At the a learned potential, on a structure that the potential relaxed and DFT didn't level, Ru2CsB2 in I4/mmm, tetragonal shows a mean atomic volume of the structure optimised with a machine-learned potential and not with DFT of 20.20 Å3/atom, a MLFF formation energy E_form of the MLFF-optimised structure without DFT re-optimisation of 0.107 eV per atom and an energy relative to competing phases from a machine-learning potential, on a geometry optimized with the potential but not with DFT of 377 meV/atom. According to a learned potential, on a structure that the potential relaxed and DFT didn't, Ru51Ta6Ba2 in P321, trigonal has a mean atomic volume of the structure optimised with a machine-learned potential and not with DFT of 15.70 Å3/atom, a MLFF formation energy E_form of the MLFF-optimised structure without DFT re-optimisation of -0.009 eV per atom and an energy relative to competing phases from a machine-learning potential, on a geometry optimized with the potential but not with DFT of 89 meV/atom. According to a learned potential, on a structure that the potential relaxed and DFT didn't, Al3NbMo6N12 in P312 has a mean atomic volume of the structure optimised with a machine-learned potential and not with DFT of 9.82 Å3/atom, a MLFF formation energy E_form of the MLFF-optimised structure without DFT re-optimisation of -0.768 eV per atom and an energy relative to competing phases from a machine-learning potential, on a geometry optimized with the potential but not with DFT of 67 meV/atom. According to a learned potential, on a structure that the potential relaxed and DFT didn't, V2F9 in P1 has a mean atomic volume of the structure optimised with a machine-learned potential and not with DFT of 12.24 Å3/atom, a MLFF formation energy E_form of the MLFF-optimised structure without DFT re-optimisation of -2.690 eV per atom and an energy relative to competing phases from a machine-learning potential, on a geometry optimized with the potential but not with DFT of 39 meV/atom. According to a learned potential, on a structure that the potential relaxed and DFT didn't, IrCoSi2 in Pmn2_1, orthorhombic has a mean atomic volume of the structure optimised with a machine-learned potential and not with DFT of 12.74 Å3/atom, a MLFF formation energy E_form of the MLFF-optimised structure without DFT re-optimisation of -0.569 eV per atom and an energy relative to competing phases from a machine-learning potential, on a geometry optimized with the potential but not with DFT of 47 meV/atom. According to a learned potential, on a structure that the potential relaxed and DFT didn't, AlLi3S3 in Pnma, orthorhombic has a mean atomic volume of the structure optimised with a machine-learned potential and not with DFT of 18.34 Å3/atom, a MLFF formation energy E_form of the MLFF-optimised structure without DFT re-optimisation of -1.493 eV per atom and an energy relative to competing phases from a machine-learning potential, on a geometry optimized with the potential but not with DFT of 50 meV/atom. According to a learned potential, on a structure that the potential relaxed and DFT didn't, ZnAgGeBO5 in I-4, tetragonal has a mean atomic volume of the structure optimised with a machine-learned potential and not with DFT of 15.59 Å3/atom, a MLFF formation energy E_form of the MLFF-optimised structure without DFT re-optimisation of -1.749 eV per atom and an energy relative to competing phases from a machine-learning potential, on a geometry optimized with the potential but not with DFT of 129 meV/atom. According to a learned potential, on a structure that the potential relaxed and DFT didn't, CaMgCuAl in F-43m has a mean atomic volume of the structure optimised with a machine-learned potential and not with DFT of 19.38 Å3/atom, a MLFF formation energy E_form of the MLFF-optimised structure without DFT re-optimisation of -0.026 eV per atom and an energy relative to competing phases from a machine-learning potential, on a geometry optimized with the potential but not with DFT of 193 meV/atom. In the lab, Ni2B (I4/mcm) shows a volume of 8.82 Å³/atom (diffraction). In the lab, Ni2B (tetragonal, I4/mcm) shows a formation enthalpy of -63.8 kJ/mol (298 K). According to a learned potential, on a structure that the potential relaxed and DFT didn't, dinickel boride in Fm-3m, cubic has a mean atomic volume of the structure optimised with a machine-learned potential and not with DFT of 9.37 Å3/atom, a MLFF formation energy E_form of the MLFF-optimised structure without DFT re-optimisation of -0.209 eV per atom and an energy relative to competing phases from a machine-learning potential, on a geometry optimized with the potential but not with DFT of 77 meV/atom. At the a learned potential, on a structure that the potential relaxed and DFT didn't level, Y7Co12Ni4 in P-43m shows a mean atomic volume of the structure optimised with a machine-learned potential and not with DFT of 15.64 Å3/atom, a MLFF formation energy E_form of the MLFF-optimised structure without DFT re-optimisation of -0.184 eV per atom and an energy relative to competing phases from a machine-learning potential, on a geometry optimized with the potential but not with DFT of 72 meV/atom. At the a learned potential, on a structure that the potential relaxed and DFT didn't level, Ga2Ti4O3 in P-3m1 shows a mean atomic volume of the structure optimised with a machine-learned potential and not with DFT of 13.40 Å3/atom, a MLFF formation energy E_form of the MLFF-optimised structure without DFT re-optimisation of -1.699 eV per atom and an energy relative to competing phases from a machine-learning potential, on a geometry optimized with the potential but not with DFT of 297 meV/atom. At the a learned potential, on a structure that the potential relaxed and DFT didn't level, BeCa4Si3 in Imm2, orthorhombic shows a mean atomic volume of the structure optimised with a machine-learned potential and not with DFT of 23.49 Å3/atom, a MLFF formation energy E_form of the MLFF-optimised structure without DFT re-optimisation of -0.390 eV per atom and an energy relative to competing phases from a machine-learning potential, on a geometry optimized with the potential but not with DFT of 71 meV/atom. According to a learned potential, on a structure that the potential relaxed and DFT didn't, NiLaF6 in R-3, rhombohedral has a mean atomic volume of the structure optimised with a machine-learned potential and not with DFT of 11.37 Å3/atom, a MLFF formation energy E_form of the MLFF-optimised structure without DFT re-optimisation of -3.079 eV per atom and an energy relative to competing phases from a machine-learning potential, on a geometry optimized with the potential but not with DFT of 49 meV/atom. At the a learned potential, on a structure that the potential relaxed and DFT didn't level, CoZn2 in P4/mmm shows a mean atomic volume of the structure optimised with a machine-learned potential and not with DFT of 15.14 Å3/atom, a MLFF formation energy E_form of the MLFF-optimised structure without DFT re-optimisation of 0.006 eV per atom and an energy relative to competing phases from a machine-learning potential, on a geometry optimized with the potential but not with DFT of 106 meV/atom. At the a learned potential, on a structure that the potential relaxed and DFT didn't level, GaBeSiBN4 in Pc, monoclinic shows a mean atomic volume of the structure optimised with a machine-learned potential and not with DFT of 8.26 Å3/atom, a MLFF formation energy E_form of the MLFF-optimised structure without DFT re-optimisation of -1.103 eV per atom and an energy relative to competing phases from a machine-learning potential, on a geometry optimized with the potential but not with DFT of 99 meV/atom. At the a learned potential, on a structure that the potential relaxed and DFT didn't level, ZrScSi2Se2 in P4mm, tetragonal shows a mean atomic volume of the structure optimised with a machine-learned potential and not with DFT of 18.12 Å3/atom, a MLFF formation energy E_form of the MLFF-optimised structure without DFT re-optimisation of -1.199 eV per atom and an energy relative to competing phases from a machine-learning potential, on a geometry optimized with the potential but not with DFT of 85 meV/atom. According to a learned potential, on a structure that the potential relaxed and DFT didn't, Na4Mo3As3H in P21/m has a mean atomic volume of the structure optimised with a machine-learned potential and not with DFT of 18.99 Å3/atom, a MLFF formation energy E_form of the MLFF-optimised structure without DFT re-optimisation of -0.300 eV per atom and an energy relative to competing phases from a machine-learning potential, on a geometry optimized with the potential but not with DFT of 65 meV/atom. At the a learned potential, on a structure that the potential relaxed and DFT didn't level, Ga4Pt3Cs in P4/mmm, tetragonal shows a mean atomic volume of the structure optimised with a machine-learned potential and not with DFT of 21.60 Å3/atom, a MLFF formation energy E_form of the MLFF-optimised structure without DFT re-optimisation of -0.394 eV per atom and an energy relative to competing phases from a machine-learning potential, on a geometry optimized with the potential but not with DFT of 193 meV/atom. According to a learned potential, on a structure that the potential relaxed and DFT didn't, Zr16CaC8Te7 in P-6m2, hexagonal has a mean atomic volume of the structure optimised with a machine-learned potential and not with DFT of 18.00 Å3/atom, a MLFF formation energy E_form of the MLFF-optimised structure without DFT re-optimisation of -0.963 eV per atom and an energy relative to competing phases from a machine-learning potential, on a geometry optimized with the potential but not with DFT of 122 meV/atom. At the a learned potential, on a structure that the potential relaxed and DFT didn't level, Ta4Se9Br4 in P4/nmm, tetragonal shows a mean atomic volume of the structure optimised with a machine-learned potential and not with DFT of 27.04 Å3/atom, a MLFF formation energy E_form of the MLFF-optimised structure without DFT re-optimisation of -0.743 eV per atom and an energy relative to competing phases from a machine-learning potential, on a geometry optimized with the potential but not with DFT of 120 meV/atom. According to a learned potential, on a structure that the potential relaxed and DFT didn't, TaHf23LuSi7O64 in Cm, monoclinic has a mean atomic volume of the structure optimised with a machine-learned potential and not with DFT of 10.54 Å3/atom, a MLFF formation energy E_form of the MLFF-optimised structure without DFT re-optimisation of -3.676 eV per atom and an energy relative to competing phases from a machine-learning potential, on a geometry optimized with the potential but not with DFT of 73 meV/atom. According to a learned potential, on a structure that the potential relaxed and DFT didn't, Zr5Ca2O12 in P-1, triclinic has a mean atomic volume of the structure optimised with a machine-learned potential and not with DFT of 12.49 Å3/atom, a MLFF formation energy E_form of the MLFF-optimised structure without DFT re-optimisation of -3.707 eV per atom and an energy relative to competing phases from a machine-learning potential, on a geometry optimized with the potential but not with DFT of 32 meV/atom. According to a learned potential, on a structure that the potential relaxed and DFT didn't, AlZn2Pt6Si8 in P-6m2, hexagonal has a mean atomic volume of the structure optimised with a machine-learned potential and not with DFT of 16.32 Å3/atom, a MLFF formation energy E_form of the MLFF-optimised structure without DFT re-optimisation of -0.442 eV per atom and an energy relative to competing phases from a machine-learning potential, on a geometry optimized with the potential but not with DFT of 97 meV/atom. According to a learned potential, on a structure that the potential relaxed and DFT didn't, Ni2MgTb2 in R-3, rhombohedral has a mean atomic volume of the structure optimised with a machine-learned potential and not with DFT of 20.23 Å3/atom, a MLFF formation energy E_form of the MLFF-optimised structure without DFT re-optimisation of -0.294 eV per atom and an energy relative to competing phases from a machine-learning potential, on a geometry optimized with the potential but not with DFT of 72 meV/atom.